crystal	space group	method	average volume per atom [Å³ per atom]	measured
ferrous orthosilicate	No. 62	BEEF-vdW	11.3	volume = 10.97 Å³/atom (293 K, diffraction)